First-principles data

Within PBE, trigonal AlGa₅N₆ (P31m) is found to have a volume per atom of 11.6 Å³/atom. monoclinic Li₂NbO₆Ta (C2/m) (under uniaxial strain of -1.2% in the [100] direction) was studied in PBEsol, where its volume per atom equals 11.8 Å³/atom. rock-salt AlAs (Fm-3m) (+1.5% biaxial strain in the (001) plane) was studied in PBEsol, where its volume per atom equals 18.5 Å³/atom. Measurements on unstrained AlAs (F-43m) find a volume of 22.67 Å³/atom (diffraction). trigonal MoS₃SeTi (P3m1) (under uniaxial strain of -1.5% in the [112̄0] direction) was studied in GFN1-xTB (tight binding) (remark: doubtful: it relaxed to a cell whose proportions differ from the given one's by over 8%), where its volume per atom equals 18.0 Å³/atom.